First-principles data

Sc6In2N in Fm-3m, cubic, (111) biaxial strain, ε = +3% | HSE12 | calculated electronic band gap: 0.00 eV
MnPd6In in Cmmm | MACE-MPA-0 (machine-learned potential) | bulk modulus K: 137 GPa
La3Pt7Pd2 in R-3m | optB88-vdW | calculated electronic band gap: 0.00 eV
CsCuBr2I in I4/mmm, tetragonal | PET-OMAD-S (machine-learned potential) | lowest zone-center optical phonon frequency (negative if imaginary): 23.69 cm-1
Pb2GeSe4 in P21/m, monoclinic | WC (remark: doubtful: it includes the strain energy of another functional's geometry) | formation enthalpy: -0.37 eV atom⁻¹
Sb2Te3 in R-3c, rhombohedral | r²SCAN+rVV10 (remark: doubtful: it includes the strain energy of another functional's geometry) | formation enthalpy: 0.00 eV atom⁻¹ [experimental value: Sb2Te3 (R-3m): formation enthalpy = -59.05 kJ/mol, or -0.1224 eV/atom (powder, 298 K, EMF with glycerol electrolyte)]
cubic antiperovskite Ba3SnO, (001) biaxial strain, ε = +3% | r²SCAN+SOC | elastic strain energy: 14.06 meV atom⁻¹ | direction-averaged in-plane stress σip (positive for tension): 2.171 GPa
ordered HgMnSe0.5Te1.5 in P3m1, trigonal | r²SCAN | formation enthalpy: -0.38 eV atom⁻¹
Ba2Bi2O7 in C2/m | rMS-RPBEl (remark: doubtful) | direction-averaged hole mass mh (harmonic mean): 2.487 m_e
Y2CoMoO6 in R-3, rhombohedral | r²SCAN (remark: not the ground state) | maximum spin magnetic moment on a single atom: 2.117 Bohr magnetons
Ta3WAs4 in Cc, monoclinic | r²SCAN | electronic density of states near the Fermi level (within about 0.4 eV): 0.379 states/eV per atom
Tl3Bi3Te5Se in Cm, monoclinic | GGA-PBEsol | calculated electronic band gap: 0.32 eV